Simulation summary

Formula & Symmetry & Method & Result & measured \\
\hline
Ba2Sb & Pnma & r2SCAN+rVV10 & magnetic moment per atom 0.3 μ_B/atom & - \\
B$_{5}$CuScTi$_{2}$ & #164 & DFT (r2SCAN) & magnetic moment per atom 0.0 μ_B/atom & - \\
CNBr & Pmmn & HSE06+D3 & magnetic moment per atom 0.0 μ_B/atom & - \\
Os3Si4As3 & Im-3m & r2SCAN+rVV10 & mass per unit volume 9.74 g/cm3; E$_{compound}$ − E$_{competing}$ phases 137 meV per atom; atomization energy per atom 5.66 eV atom⁻¹ & - \\
ordered In$_{0.5}$Ga$_{0.5}$Se & R3m & a fit to the RPA's screening (on r2SCAN's bands) & range-separation parameter of the model dielectric function 1.18 Å⁻¹ & - \\
LaOF & P4$_2$/mmc & hybrid DFT (HSE06) & computed bandgap 5.5 eV & - \\
Ba(OH)$_2$·H$_2$O & Cmc2$_1$ & r2SCAN+rVV10 & volume per atom 10 Å3/atom & - \\
alpha-VO(SO$_4$) & P4/n & r2SCAN+rVV10 & volume per atom 11 Å3/atom & volume 11.48 Å³/atom (diffraction) \\